{"formula": "Mn2Ga5", "sg": "P4/mbm, no. 127", "xc": "DFT-r2SCAN", "remark": "doubtful", "mean atomic volume [Å³/atom]": 14.9, "observed": "volume 15.19 Å³/atom (293 K, diffraction)"}
{"formula": "PuPt", "sg": "R-3m", "xc": "LDA (VWN)", "remark": "not the ground state", "net magnetization [μB per atom]": 2.07, "observed": "PuPt (Cmcm): saturation moment per atom 0.11 μB (magnetisation)"}
{"formula": "Mn2Se3", "sg": "P21/m", "xc": "DFT-PBEsol", "density of states within about 0.2 eV of the Fermi energy [states/eV per atom]": 0.736, "DOS spin polarization near E_F [%]": -35.52, "largest on-site spin moment [μ_B]": 2.753}
{"formula": "Sr2Cr3As2O2", "sg": "I4/mmm, no. 139", "case": "ferromagnetic (100) sheets with alternating magnetization", "xc": "DFT-r2SCAN", "density of states within about 0.4 eV of the Fermi energy [states/eV per atom]": 0.353, "largest on-site spin moment [μ_B]": 3.253, "observed": "Sr2Cr3As2O2 (I4/mmm): ordered moment 3.1 μB (for Cr, 4 K, neutron powder diffraction)"}